PBE gives WNb3O8 [Pmmm] an average volume per atom of 11.8 Å^3/atom.
SevenNet-l3i5 (machine-learned potential) gives O5 Sb1 Ta1 [Cmmm, #65] an average volume per atom of 14.1 Å^3/atom.
PBE gives cubic niobium nitride an average volume per atom of 10.8 Å^3/atom. Experimentally, it has a volume of 10.52 Å³/atom (diffraction).
PBE+D3(BJ) gives PtSTe [P3m1] an average volume per atom of 20.0 Å^3/atom.
r2SCAN predicts that TaP (tantalum phosphide) [I4<sub>1</sub>md, #109] (uniaxially strained by -2.4% along [100]) has an average volume per atom of 15.6 Å^3/atom.
PBE+U predicts that KNi3F7 [Imma] has an average volume per atom of 12.7 Å^3/atom.
LDA gives InGa3Se4 [P3m1] an average volume per atom of 24.7 Å^3/atom.
PET-MAD-S 1.6 (machine-learned potential) predicts that C1 Zn2 [Pnnm, #58] has an average volume per atom of 12.4 Å^3/atom.
PET-OMat-S+D3(BJ) (machine-learned potential) predicts that Ge1 Hf1 Mg2 O6 [R3, #146] (under biaxial strain of +0.75% in the (0001) plane) has an average volume per atom of 10.7 Å^3/atom.
PBE gives Al1 Ga1 In1 P3 [P3m1, #156] an average volume per atom of 22.6 Å^3/atom.
PBE+D3(BJ) predicts that Ca2NCl [R-3m] (-2% uniaxial strain along [0001]) has an average volume per atom of 18.4 Å^3/atom.
PBEsol predicts that W2MoS9 [Cmmm] has an average volume per atom of 27.3 Å^3/atom.
PET-OMat-S (machine-learned potential) gives Bi1 N2 Th2 [I4/mmm, #139] (at p = 1 GPa) an average volume per atom of 23.3 Å^3/atom. In the lab, Bi1 N2 Th2 (I4/mmm) at ambient pressure shows a volume of 22.62 Å³/atom (diffraction).
PBEsol gives Al2 Co1 Ni1 [P2/m, #10] an average volume per atom of 12.1 Å^3/atom.
r2SCAN gives delafossite LuAgO<sub>2</sub> (at p = 1.5 GPa) an average volume per atom of 15.5 Å^3/atom.
PBE gives Bi1 Ga2 P1 [R3m, #160] (uniaxially strained by -3% along [0001]) an average volume per atom of 26.4 Å^3/atom.